[PBE+D3(BJ)] orthorhombic PbO, shear strain of +6.75% between the [001] and [100] directions (remark: doubtful): directionally averaged hole effective mass (harmonic mean) = 1.732 m_e
[PET-OMat-S (machine-learned potential)] Na2Zn2CSe (#99): K0 = 42 GPa
[MACE-MPA-0 (machine-learned potential)] YBiIn2O6 (#164): E_f = -2.11 eV per atom
[WC] Hf2Si3C5 (P3m1), +3% biaxial strain in the (11-20) plane, other dimensions held: calculated band gap Eg = 1.03 eV
[MS2] Bi2O3 (#117) (remark: doubtful: it includes the strain energy of another functional's geometry): E_f = -0.92 eV per atom [lab value: Bi2O3 (P21/c): formation enthalpy -577 kJ/mol (298 K)]
[PBE] Si2GeO6 (#21), ε_biax = +1.5% in the (100) plane: average volume per atom = 15.1 Å³ per atom
[vdW-DF2] K2MgF2Cl2 (#139): directionally averaged hole effective mass (harmonic mean) = 1.855 m_e
[r²SCAN] Ba2LaSbO6 (#148), shear strain of +1.5% between the [1-100] and [11-20] directions: E_strained − E_unstrained = 0.400 meV atom⁻¹, τ = 0.633 GPa
[PBE] Rb2BrI (P4/mmm): ε(0) = 10.2
[PBE+U] Mg3FeRh8O16 (Cm): cell parameter a = 10.59 Å, b = 6.096 Å, c-axis lattice parameter = 10.59 Å, β (conventional cell) = 109.7 °
[rigid-ion Morse (force field)] Ge2SnSiO8 (Pm), +1% biaxial strain in the (001) plane: E_strained − E_unstrained = 2.679 meV atom⁻¹, average in-plane stress (tensile positive) = 4.379 GPa
[PBEsol] Ge3Sc2Se3Te3 (#12): crystal density = 5.715 g/cm³, average nearest-neighbor distance ⟨dNN⟩ = 2.747 Å, cell parameter a = 12.78 Å, b = 5.624 Å, c-axis lattice parameter = 7.975 Å, β (conventional cell) = 109.9 °
[revPBE] L10 FePd: magnetic moment per atom = 1.63 μ_B/atom [lab value: FePd (alloy, Fm-3m): saturation moment per atom 1.685 μB (magnetic induction)]
[PBEsol] GaVO4 (#65), at 15 GPa: cell parameter a = 6.173 Å, b = 6.363 Å, c-axis lattice parameter = 2.818 Å, crystal density = 5.539 g/cm³, average nearest-neighbor distance ⟨dNN⟩ = 1.843 Å, shortest bond length from O to its first coordination sphere = 1.813 Å
[HSE06] NaBiTi2O6 (#99), ε_biax = +1.5% in the (001) plane: calculated minimum vertical band gap = 3.956 eV [lab value: unstrained Bi0.5Na0.5TiO3 (rhombohedral perovskite, R3c): band gap 3.3 eV]
[PBEsol] CoNiAl2 (#26): cell parameter a = 4.021 Å, b = 4.925 Å, c-axis lattice parameter = 4.786 Å, crystal density = 6.013 g/cm³, average nearest-neighbor distance ⟨dNN⟩ = 2.417 Å
[PBE] filled skutterudite LaFe4Sb12 (remark: doubtful: the smearing may have much effect on the result): largest on-site spin moment = 0.146 μ_B
[PBE+D3(BJ)] SbVS4 (P63/mmc), spins ferromagnetic: D(E) averaged from about 0.4 eV below to about 0.4 eV above EF = 0.577 states/eV per atom, spin polarization near the Fermi level = 43.25 %, largest on-site spin moment = 1.003 μ_B
[PBE] Pb3Hg2Te5 (#12), +2.4% biaxial strain in (100), no Poisson relaxation: D(E) averaged from about 0.2 eV below to about 0.2 eV above EF = 0.264 states/eV per atom
[PBE] Li4TeO5 (#2) (remark: doubtful: it includes the strain energy of another functional's geometry): E_f = -1.58 eV per atom
[PBE] In4PN3 (P-43m): K0 = 97 GPa
[r²SCAN] PbSe (#194): min. optical phonon freq. at Γ (imag. as negative) = 27.79 cm-1
[MEAM (force field)] B2 CoFe, ε_biax = +1% in the (001) plane: E_strained − E_unstrained = 1.122 meV atom⁻¹, average in-plane stress (tensile positive) = 1.568 GPa
[LDA] Pb6C5Ge (#156): average volume per atom = 19.6 Å³ per atom